r2SCAN run on Pd3SmTl5 (Amm2, #38) finished: volume per atom = 23.0 Å³/atom
r2SCAN run on V5Be2B4 (Immm) finished: volume per atom = 9.3 Å³/atom
r2SCAN run on NaO5SiV (C2/c, #15) finished: volume per atom = 10.6 Å³/atom
r2SCAN run on BiMn3Sb2 (P6_3/mmc, #194) finished: volume per atom = 22.5 Å³/atom
PBE run on As2KO8Sb (P-3m1, #164) finished: volume per atom = 17.6 Å³/atom
r2SCAN run on As7K6Ni2Sn5 (P3m1, #156) finished: volume per atom = 28.7 Å³/atom
r²SCAN0 run on lithium yttrium fluoride (P3, #143) finished: volume per atom = 10.9 Å³/atom; vs experimental value: LiYF4 (I41/a): volume 11.93 Å³/atom (diffraction)
r²SCAN+U run on F5V2 (P-1, #2) finished: volume per atom = 12.1 Å³/atom
r²SCAN+rVV10 run on AuLuSe2 (Pnma, #62) finished: volume per atom = 25.0 Å³/atom
r2SCAN run on TaNi6Al (P-6m2) finished: volume per atom = 11.5 Å³/atom
r2SCAN run on CsAs3F10 (Pm) finished: volume per atom = 19.6 Å³/atom
r²SCANh run on magnesium sulphide (Pm-3n, #223) finished: volume per atom = 27.8 Å³/atom; vs experimental value: MgS (Fm-3m): volume 17.61 Å³/atom (diffraction)
r²SCAN+rVV10 run on AsBrCl4Cs2 (I4mm, #107) finished: volume per atom = 34.1 Å³/atom
r2SCAN run on Cu6O8Pb (Fm-3m, #225) finished: volume per atom = 13.2 Å³/atom
r2SCAN run on Ca2CoGaO5 (C2) finished: volume per atom = 11.8 Å³/atom
HSEsol run on AgAlTe4Zn2 (I-4, #82) finished: volume per atom = 28.9 Å³/atom
r2SCAN run on La3N6Nb2 (I4/mmm, #139) finished: volume per atom = 15.2 Å³/atom; vs experimental value: volume 15.17 Å³/atom (155 K, diffraction)
PBE run on LiMgSbO4 (P2/c) finished: volume per atom = 11.6 Å³/atom
r2SCAN run on Fe8Rh3Al (Pmmm) finished: volume per atom = 12.6 Å³/atom
PBE run on NaGaSe2 (Pna21) finished: volume per atom = 28.1 Å³/atom
r2SCAN run on RhPtGa (Pnma) finished: volume per atom = 14.3 Å³/atom
r²SCAN+U run on Cl13MgMn4Na2 (C2/m, #12) finished: volume per atom = 23.8 Å³/atom
r²SCAN+U run on LuMgV2O6 (Pc) finished: volume per atom = 10.2 Å³/atom
r2SCAN run on KGeO(PO4) (Pna21) finished: volume per atom = 12.5 Å³/atom; vs experimental value: volume 12.42 Å³/atom (diffraction)
PBE run on Ca8Ni (P-3m1, #164) finished: volume per atom = 38.5 Å³/atom
r2SCAN run on Tl2Pt(CN)4 (P-1) finished: volume per atom = 22.4 Å³/atom; vs experimental value: Tl2Pt(CN)4 (P21/c): volume 19.66 Å³/atom (diffraction)
HSE06 run on F3HgLu (Pm-3m, #221) finished: volume per atom = 17.2 Å³/atom
r²SCAN+U run on FNaNiO4S (C2/c, #15) finished: volume per atom = 11.3 Å³/atom
HSE06 run on KBaBiTeO6 (P4/nmm) finished: volume per atom = 15.2 Å³/atom
r2SCAN run on Cr8Fe3S16 (P-4m2, #115) finished: volume per atom = 18.2 Å³/atom
r²SCAN+rVV10 run on CaNi2Si2 (I4/mmm, #139) finished: volume per atom = 15.0 Å³/atom
HSE06 run on BaGeH3 (C2, #5) finished: volume per atom = 17.8 Å³/atom